How well do first-principles methods describe C38H52N2S2 (P-1)?

Volume: calculated: HSE06+D3 8.639 Å³/atom | experiment: 8.95 Å³/atom (100 K, diffraction)